First-principles data

At the r2SCAN+rVV10 level, lithium hexafluoroplumbate(IV) (Li₂PbF₆) in P-31m shows an E_f of -2.67 eV/atom. According to r²SCAN, Hg₆Ge₃Se₁₁ in P1 has a calculated min. direct gap of 1.37 eV. According to r2SCAN+U, AlV₅O₁₀ in P-1 has a maximum local magnetic moment of 1.49 μ_B, a spontaneous magnetization of 0.58 T and an energy of the lowest non-ferromagnetic order relative to the ferromagnetic state of 3 meV per magnetic atom. According to r²SCAN, hexagonal dimanganese phosphide has a V/N of 12.4 Å³ per atom. As measured, it has a volume of 12.26 Å³/atom (diffraction).